Calculated properties

ordered MgTe0.25Se0.75 (space group P63mc, No. 186) | PBEsol | electron effective mass 0.18 m_e
manganese disilicide (space group P6422, No. 181), on the lattice of VSi2 | r²SCAN | mean distance to the nearest neighbour 2.479 Å | mean distance from the Mn site to its 10 nearest neighbours 2.562 Å
TaIrRhIn (space group I-4m2, No. 119) | r²SCAN | calculated band gap 0.00 eV
Sr2HfO4 (space group Pbam, No. 55), -3% biaxial strain in the (001) plane | PET-OMat-S (machine-learned potential) (remark: without LO-TO splitting) | highest zone-center phonon 647 cm-1
CuSn4 (space group Ccce, No. 68), -2% uniaxial strain along [010] | PBEsol | lowest optical phonon at the zone centre (negative if imaginary) 33.52 cm⁻¹
Ba2RuH6 (space group Fm-3m) | HSE06 | calculated band gap 3.21 eV
SnMg3SeTe3 (space group Pmm2, No. 25) | optB88-vdW | electron effective mass 0.53 m_e
Pb4SnS3Se2 (space group I4mm, No. 107) | r²SCAN (remark: doubtful: the gap is so narrow that the bands may be inverted) | electron effective mass 0.23 m_e
HfPdGa2 (space group P4/mmm) | HSE06 | density of states within about 0.2 eV of the Fermi level 0.345 states/eV per atom | mean Fermi velocity 7.951 10⁵ m/s | shear modulus (Hill average) 56.74 GPa | Young's modulus (Hill average) 148.9 GPa | elastic constant C11 188.5 GPa | elastic constant C12 114.8 GPa
TaVGa (space group Imma, No. 74), -1% biaxial strain in the (100) plane | MACE-MPA-0 (machine-learned potential) | lowest optical phonon at the zone centre (negative if imaginary) 96.18 cm⁻¹
Zr4CN (space group Cmmm, No. 65), +1% biaxial strain in the (010) plane | TM | calculated band gap 0.00 eV
Li2ScMnSe4 (space group P2/m, No. 10) | LDA | density of states within about 0.4 eV of the Fermi level 0.254 states/eV per atom | spin polarisation near the Fermi level 71.06 % | largest spin moment on one atom 3.630 μB
Ta3TiCo2 (space group Fmm2, No. 42) | LDA | volume 14.5 Å³/atom
PdPt5Ag2 (space group Immm, No. 71), -1.6% uniaxial strain along [001] | HISS | density of states within about 0.2 eV of the Fermi level 0.611 states/eV per atom | energy relative to the unstrained cell 1.877 meV/atom | uniaxial stress, positive in tension -2.183 GPa
CdHgZnSe3 (space group Cc, No. 9) | r²SCAN | calculated band gap 0.58 eV
ordered Ge0.375Si0.625 (space group R3m, No. 160), +1.6% uniaxial strain along [0001], other dimensions held | PBEsol | lowest optical phonon at the zone centre (negative if imaginary) 59.35 cm⁻¹
La2Sb (space group P4/nmm, No. 129) | r2SCAN+SOC | volume 33.5 Å³/atom [lab value: La2Sb (I4/mmm): volume = 32.32 Å³/atom (diffraction)]
HfNb2N (space group P4/nmm, No. 129), +3% biaxial strain in the (001) plane, other dimensions held | HSE06 | lowest optical phonon at the zone centre (negative if imaginary) 73.61 cm⁻¹
Y3GeC (space group Pm-3m, No. 221) | r2SCAN-L | volume 22.1 Å³/atom
TaTiSiC3 (space group P3m1, No. 156) | PET-OMat-S (machine-learned potential) | lowest optical phonon at the zone centre (negative if imaginary) 88.65 cm⁻¹
pyrite-type iridium dioxide | PBEsol | bulk modulus 329 GPa
Mg6GeO8 (space group Fm-3m, No. 225) | LDA | volume 9.8 Å³/atom
TiNb2Sb (space group Ama2, No. 40) | PBEsol (remark: doubtful) | resistivity at 300 K 118.0 μΩ cm
In7N3As3Sb (space group Imm2), -0.8% uniaxial strain along [001] | HSE06 | volume 22.7 Å³/atom
calcium difluoride (space group P42/mnm, No. 136) | PBEsol | lowest optical phonon at the zone centre (negative if imaginary) 41.33 cm⁻¹ | mean lattice thermal conductivity at 300 K 7.930 W/(m K) | lattice thermal conductivity across the c axis at 300 K 6.554 W/(m K) | lattice thermal conductivity along the c axis at 300 K 10.68 W/(m K) | mean lattice thermal conductivity at 300 K with a single isotope of each element 7.956 W/(m K) [lab value: CaF2 (Fm-3m): thermal conductivity = 10 W/(m K) (295 K); CaF2 (fluorite, Fm-3m): thermal conductivity = 9.7 W/(m K) (300 K), thermal conductivity = 10 W/(m K) (273 K)]
AsOF (space group P-1, No. 2) | r2SCAN+D3(BJ) | density 3.935 g/cm³ | mean distance to the nearest neighbour 1.783 Å | shortest distance from F to its first shell of neighbours 1.775 Å | longest distance from F to its first shell of neighbours 1.775 Å
Ti4LiAg (space group P4/mmm, No. 123) | PBEsol | formation energy 0.03 eV/atom
RhCuGa2 (space group I-4m2) | HSE06 | bulk modulus 158 GPa
ScCoC2 (space group Amm2, No. 38) | r²SCAN (remark: without LO-TO splitting) | highest zone-center phonon 1375 cm-1
ZrMo2O8 (space group Pmn21), -0.8% biaxial strain in the (001) plane | PBEsol | lowest optical phonon at the zone centre (negative if imaginary) 18.98 cm⁻¹ | mean electronic relative permittivity 3.777 | long-wavelength refractive index (mean over directions) 1.944
beta-BaHfP2O8 | HSE12 | volume 14.9 Å³/atom
Ba2CaSeO6 (space group Fm-3m, No. 225) | TM | formation energy -2.35 eV/atom